formula  symmetry  functional  remark  highest zone-center phonon frequency [cm⁻¹]  observed
ordered In0.4Ga0.6As  No. 44  MACE-MPA-0 (machine-learned potential)  without LO-TO splitting  239  In0.4Ga0.6As (alloy, F-43m): highest zone-centre phonon 260 cm⁻¹ (far-infrared reflectivity)
Mn2ZnAl  P4/mmm  PET-OMat-S (machine-learned potential)  without LO-TO splitting  311  -
TiWC  No. 156  PET-OMAD-S (machine-learned potential)  without LO-TO splitting  684  -
TaNbN2  P-6m2  PET-OMAD-S (machine-learned potential)  without LO-TO splitting  664  -
TiNbSi2  No. 71  PBE  without LO-TO splitting  380  -
ordered Ge0.5Si0.5CrTe3  No. 146  MACE-MPA-0+D3(BJ) (machine-learned potential)  without LO-TO splitting  400  -
GaAlS3  C2/m  PET-OMAD-S (machine-learned potential)  without LO-TO splitting  400  -
TiVMnCo  No. 99  PET-OMat-S (machine-learned potential)  without LO-TO splitting  348  -